First-principles data

According to r2SCAN, against HSE06's band edges, interstitial O in Cu2CdSiSe4 [Pmn21] has a defect's acceptor level, above the valence-band top of 0.82 eV and a defect's deepest level, from the nearer band edge of 0.75 eV.
At the HSE06+D3 level, TlBrF [Pm] shows a calculated least direct gap of 3.12 eV, a calculated band gap with spin-orbit coupling of 2.84 eV, a density of 6.58 g/cm³ and an energy above competing phases of 24 meV/atom.
According to r²SCAN, Sn2Ba3 [R-3] has a density of 4.75 g/cm³, an energy above competing phases of 68 meV/atom, a cohesive energy of 3.26 eV/atom and a states at Fermi level of 0.56 per eV per atom.
According to r²SCAN, Ni7Cu2 [P-31m] has an elongation of the equilibrium shape of 1, a flatness of the equilibrium shape of 1.01, a mean surface energy of the equilibrium shape of 2.097 J/m², a formation energy of a 5 nm particle of 0.219 eV per atom and a sphericity of the equilibrium shape of 0.93.
At the r²SCAN level, the (102) surface of CuGaTeS [I212121] shows an adsorption energy of whole CH4 in r2SCAN of -0.09 eV.
According to r2SCAN+U, Fe2S3O12 [P2_1/c] has a bulk modulus of 57 GPa.
At the r²SCAN level, a (201) slab of SnAl2La2 [P4/mbm] shows an adsorption energy of whole NH3 in r2SCAN of -0.88 eV.
According to r²SCAN, ThPt2Si2 [P4/nmm] has an energy of the cheapest swap of two unlike atoms of 1.67 eV.
According to r2SCAN+U, VMg2O3 [P-3m1] has a bulk modulus of 172 GPa.
At the r2SCAN+rVV10 level, a (0001) slab of AlGeTe3 [P-31m] shows a surface energy of 0.13 J/m2.
At the PBEsol level, TaZr36Ge17N18 [P-6m2] shows a formation energy of -1.29 eV/atom.
At the r²SCAN level, the (11-21) surface of ZrCoGa [P-62m] (remark: on the CoGa side of (11−21), O next to Zr, H to Co and Zr) shows a barrier to splitting adsorbed H2O in r2SCAN of 0.50 eV, an energy of H2O's fragments side by side in r2SCAN of -2.23 eV and a transition-state energy for splitting H2O in r2SCAN of -0.551 eV.
At the PBE0 level, CaCrO4·H2O [Pbca] shows a calculated least direct gap of 5.28 eV, a density of 2.79 g/cm³ and an energy above competing phases of 15 meV/atom. In experiments on it, the density is 2.79 g/cm³.
According to r²SCAN, Sn3CuBa [Cmmm] has a volume of 27.6 Å³/atom.
At the RPBE level, the (0001) surface of Mn2Al5 [P63/mmc] (slab: large) shows an adsorption energy of H by RPBE of -0.37 eV, an adsorption energy of Cl by RPBE of -1.75 eV and an adsorption energy of H less that of Cl by RPBE of 1.38 eV.
At the evGW0 level, Cu2InGaTe4 [I-4] shows a calculated band gap of 0.99 eV. Experimentally, Cu2InGaTe4 (alloy, I-42d) has a band gap of 1.27 eV (film, optical absorption).
According to r²SCAN, Be7AuMg8Si16P32 [I-4] has a formation energy of -0.41 eV/atom.
According to r²SCAN, Ga4GeC4 [P6_3mc] has a density of 6.00 g/cm³, an energy above competing phases of 480 meV/atom and a cohesive energy of 4.60 eV/atom.
According to r2SCAN+rVV10, a (101) slab of Al2GeSe [I-42d] (remark: may be polar) has a surface energy of 1.00 J/m2.
At the r²SCAN level, a (20-21) slab of MnHfGe [P-62m] shows a surface energy of 1.91 J/m2.
According to r2SCAN+rVV10, SnCuCo2Ge [P-6m2] (remark: with most of the surface rearranged) has a mean surface energy of the equilibrium shape of 1.28 J/m², a flatness of the equilibrium shape of 1, an elongation of the equilibrium shape of 1.01, a sphericity of the equilibrium shape of 0.95 and a formation energy of a 5 nm particle of 0.253 eV per atom.
At the PBEsol level, 211 MAX phase AlTa2C shows a volume of 14.1 Å³/atom.
At the r²SCAN level, a (10-1) slab of NiHf3Ge3 [C2/m] (non-spin-polarized) shows a surface energy of 1.86 J/m2.
According to HSE06, Tl2S3 [P6_1] has a calculated least direct gap of 1.17 eV and a calculated band gap with spin-orbit coupling of 1.17 eV.